Computed values

GeTiO4 (Cmmm) by BLYP → atomic volume 11 Å^3/atom
BiO6RuSc2 (R3), under biaxial strain of +1.5% in the (0001) plane by MACE-MPA-0 (machine-learned potential) → atomic volume 13 Å^3/atom
Al2LaLuO6 (R32) by DFT (PBE) → calculated energy gap 4.9 eV
gallium nitride (R-3m) by DFT (PBEsol) → mass density 5.860 g/cm3, mean NN distance 1.744 Å, cell parameter a 3.147 Å, cell length c 16.60 Å, mean distance between the nitrogen site and the 4 closest atoms 1.863 Å; vs expt.: GaN (P63mc): density 6.1 g/cm³ (298 K)
cubic strontium titanate, under an applied pressure of 8 GPa by rigid-ion Morse (force field) → lowest q = 0 optical phonon frequency ν_opt (minus sign if imaginary) 186.4 cm⁻¹
Fe2IP (R-3m) by AM05 (remark: doubtful: it includes the strain energy of another functional's geometry) → formation enthalpy 0.0 eV atom⁻¹
lutetium scandate (Pnma), keeping the GdScO3 lattice by HSE03 → calculated energy gap 5.8 eV
pyrite-type TiO2 (Pa-3) by vdW-DF-C09 → atomic volume 10 Å^3/atom; vs expt.: TiO2 (P42/mnm): volume 10.41 Å³/atom (diffraction)
CdPSe3 (R-3), under biaxial strain of +2% in the (0001) plane by HSE06@PBE → calculated energy gap 1.8 eV; vs expt.: unstrained CdPSe3 (rhombohedral, R-3): band gap 2.28 eV
O4SbY (I41/amd) by DFT (PBEsol) → electron effective mass 0.38 m0
rock-salt zirconium nitride (Fm-3m), uniaxial strain ε = +0.75% along [001] by DFT (PBEsol) (remark: without LO-TO splitting) → highest phonon wavenumber at q = 0 (without LO–TO splitting) 503 cm⁻¹
ordered Al0.5Ga1.5O3 (Cm), +2% biaxial strain parallel to (010), zero out-of-plane strain by TPSS → orientationally averaged effective hole mass (harmonic average) 3.594 m0
ordered Sn0.75Ge0.25O2 (Immm) by DFT (PBE) → calculated lowest direct band-gap energy E_dir 0.626 eV
Hf3O8Sn (P-4m2) by MACE-MPA-0 (machine-learned potential) → atomic volume 11 Å^3/atom
NSc3Tl (Pm-3m) by DFT (PBEsol) → D(EF) 0.452 states/eV per atom, arithmetic mean of the Voigt and Reuss shear moduli 87.79 GPa, E_VRH 210.4 GPa, second-order elastic constant C11 236.8 GPa, second-order elastic constant C12 56.12 GPa, second-order elastic constant C44 86.13 GPa
Co2SiW (Fm-3m) by SevenNet-l3i5 (machine-learned potential) → lowest q = 0 optical phonon frequency ν_opt (minus sign if imaginary) -48.73 cm⁻¹
NaLiSbNbS6 (R3) by DFT (PBEsol) → electron effective mass 0.32 m0
HfZr2GeO8 (Pmm2) by MACE-MPA-0 (machine-learned potential) → atomic volume 11 Å^3/atom
trirutile cobalt tantalate by PBE+U → highest spin moment of any atom 2.730 μ_B
clinopyroxene magnesium metagermanate (C2/c) by MACE-MPA-0 (machine-learned potential) → atomic volume 11 Å^3/atom; vs expt.: volume 10.88 Å³/atom (293 K, diffraction)
ordered Li3OCl0.5Br0.5 (P4/mmm), +2% biaxial strain parallel to (001), zero out-of-plane strain by HSE06@PBE → calculated lowest direct band-gap energy E_dir 6.124 eV
double perovskite BiCl6Cs2Cu by DFT (PBEsol) → formation enthalpy -1.4 eV atom⁻¹
TaCoIr (Imma) by DFT (PBEsol) → net spin moment 0.2 Bohr magnetons per atom
Ag6AuIn4Ni (Cm), under biaxial strain of +1% in the (010) plane by PET-OMAD-S (machine-learned potential) → atomic volume 18 Å^3/atom
vanadium dioxide, nanosheet by DFT (PBE) → work function Φ 7.7 eV
Pb7S4Se3 (R-3m), ordered, space group R-3m, 43% unlike pairs by DFT (PBE) → formation enthalpy -0.6 eV atom⁻¹
C3Ge3NbSi5 (P3m1) by rSCAN → average DOS within approximately ±0.4 eV of the Fermi level 0.263 states/eV per atom
MgZn2-type Be2Cr, under biaxial strain of -0.8% in the (10-10) plane by DFT (PBEsol) (remark: doubtful) → average DOS within approximately ±0.4 eV of the Fermi level 0.375 states/eV per atom
α-Mg3Bi2 (P-3m1) by DFT (PBEsol) → arithmetic mean of the Voigt and Reuss shear moduli 15.50 GPa, E_VRH 41.22 GPa, second-order elastic constant C11 64.03 GPa, second-order elastic constant C12 35.65 GPa, second-order elastic constant C13 22.68 GPa, second-order elastic constant C33 72.89 GPa; vs expt.: shear modulus 13.4 GPa (resonant ultrasound spectroscopy), Young's modulus 36 GPa (by resonant ultrasound spectroscopy)
NbSi2Zr (Pmmm), under an applied pressure of 2.5 GPa by DFT (PBE) → atomic volume 17 Å^3/atom
21R-silicon carbide, uniaxial strain ε = +0.5% along [0001] by DFT-LDA → calculated lowest direct band-gap energy E_dir 2.977 eV; vs expt.: unstrained SiC (3C, F-43m): smallest direct gap 6.0 eV (298 K)
cubic perovskite BaMoO3 by SevenNet-l3i5 (machine-learned potential) → polycrystalline longitudinal sound velocity 5.366 km s⁻¹, isotropic aggregate VS 2.167 km s⁻¹, Debye temperature from elastic wave velocities 300.7 K